DFT results

La2GaN3 in C2/c by DFT (r2SCAN) -> volume per atom 15.6 Å3/atom
C15 YIr2 by revTPSS -> volume per atom 17.6 Å3/atom [experiment: volume = 17.58 Å³/atom (diffraction)]
AgCdGaTe3 in Cm by r²SCAN+rVV10 -> volume per atom 31.7 Å3/atom
Hf4BN3 in Pm-3m by DFT-PBEsol -> volume per atom 11.9 Å3/atom